First-principles data

* Y<sub>3</sub>InN<sub>4</sub> (Pm-3m): PBEsol E<sub>form</sub> -1.35 eV atom⁻¹
* GaAlN<sub>2</sub> (Cm): revPBE+D3 (remark: doubtful: it includes the strain energy of another functional's geometry) E<sub>form</sub> -1.10 eV atom⁻¹
* K<sub>2</sub>Fe<sub>2</sub>O<sub>3</sub>F<sub>2</sub> (C2/m): PBE+U E<sub>form</sub> -2.18 eV atom⁻¹
* TiCu (Pmma): PBEsol (remark: doubtful: it includes the strain energy of another functional's geometry) E<sub>form</sub> -0.07 eV atom⁻¹; vs measured: TiCu (P4/nmm): formation enthalpy = -0.1153 eV/atom (calorimetry)
* Ti<sub>2</sub>Pb<sub>3</sub>C<sub>3</sub>Sn<sub>2</sub> (R3m): SevenNet-l3i5 (machine-learned potential) E<sub>form</sub> 0.98 eV atom⁻¹
* γ-yttrium pyrosilicate (P2<sub>1</sub>/c): RPBE (remark: doubtful: it includes the strain energy of another functional's geometry) E<sub>form</sub> -3.09 eV atom⁻¹
* Pb<sub>2</sub>GeSiO<sub>8</sub> (Pm): SCAN (remark: doubtful: it includes the strain energy of another functional's geometry) E<sub>form</sub> -1.53 eV atom⁻¹
* CaZnO2 (P-6m2): PBEsol (remark: doubtful: it includes the strain energy of another functional's geometry) E<sub>form</sub> -2.07 eV atom⁻¹
* Sn2C3Si3 (P3m1): LDA E<sub>form</sub> 0.36 eV atom⁻¹
* lanthanum lutetium oxide (P3m1): PBE E<sub>form</sub> -3.45 eV atom⁻¹
* PdNi<sub>3</sub> (R-3m), FM: PBE E<sub>form</sub> 0.07 eV atom⁻¹
* ScGa<sub>3</sub>B<sub>3</sub> (R3m): PBE (remark: doubtful: it includes the strain energy of another functional's geometry) E<sub>form</sub> 0.27 eV atom⁻¹
* MgAg<sub>2</sub>GeTe<sub>4</sub> (I-4): LDA (remark: doubtful: it includes the strain energy of another functional's geometry) E<sub>form</sub> -0.19 eV atom⁻¹
* LiOsCa<sub>2</sub>O<sub>6</sub> (Fm-3m): PBEsol E<sub>form</sub> -2.04 eV atom⁻¹
* Cr<sub>5</sub>PtNi<sub>4</sub> (P4/mmm): SevenNet-0 (machine-learned potential) E<sub>form</sub> 0.02 eV atom⁻¹
* ZrWSe4 (P4/mmm): PBE (remark: doubtful: it includes the strain energy of another functional's geometry) E<sub>form</sub> -0.32 eV atom⁻¹
* CaInAs (P-62m): PET-OMAD-S (machine-learned potential) E<sub>form</sub> -0.61 eV atom⁻¹
* TiSi2N4 (Cc): PBEsol (remark: doubtful: it includes the strain energy of another functional's geometry) E<sub>form</sub> -1.15 eV atom⁻¹
* HfWO<sub>4</sub> (P4/mmm): r2SCAN (remark: doubtful: it includes the strain energy of another functional's geometry) E<sub>form</sub> -2.67 eV atom⁻¹
* Ti4CN3 (Pmmm): r2SCAN+rVV10 (remark: doubtful: it includes the strain energy of another functional's geometry) E<sub>form</sub> -1.81 eV atom⁻¹
* CaTi<sub>2</sub>S<sub>4</sub> (P2/m): LDA (remark: doubtful: it includes the strain energy of another functional's geometry) E<sub>form</sub> -1.78 eV atom⁻¹
* Pd2AuIn2 (P3m1): r2SCAN (remark: doubtful: it includes the strain energy of another functional's geometry) E<sub>form</sub> -0.45 eV atom⁻¹
* Pb4SeTe3 (C2/m): optB86b-vdW (remark: doubtful: it includes the strain energy of another functional's geometry) E<sub>form</sub> -0.44 eV atom⁻¹
* CdIn<sub>2</sub>SiO<sub>4</sub> (P-3m1): r2SCAN+rVV10 E<sub>form</sub> -1.28 eV atom⁻¹
* magnesium sulfide (P6<sub>3</sub>mc): PBEsol+SOC (remark: doubtful: it includes the strain energy of another functional's geometry) E<sub>form</sub> -1.42 eV atom⁻¹; vs measured: MgS (rock-salt, Fm-3m): formation enthalpy = -351 kJ/mol (298 K)
* CdNiPCl (I-4m2): RPBE E<sub>form</sub> -0.03 eV atom⁻¹
* PdAuSn<sub>8</sub> (C222): vdW-DF-C09 E<sub>form</sub> -0.21 eV atom⁻¹
* In<sub>3</sub>GaSe<sub>2</sub>S<sub>2</sub> (R3m): BLYP+D3 E<sub>form</sub> -0.71 eV atom⁻¹
* NaAsSeTe (R3m): r2SCAN (remark: doubtful: it includes the strain energy of another functional's geometry) E<sub>form</sub> -0.49 eV atom⁻¹
* GeAl (Cmmm): PBEsol E<sub>form</sub> 0.15 eV atom⁻¹
* Sn<sub>6</sub>Pb<sub>5</sub>Si (P1): PET-OMat-S (machine-learned potential) E<sub>form</sub> 0.19 eV atom⁻¹
* EuSrO2 (P4/mmm): SevenNet-0 (machine-learned potential) E<sub>form</sub> -2.77 eV atom⁻¹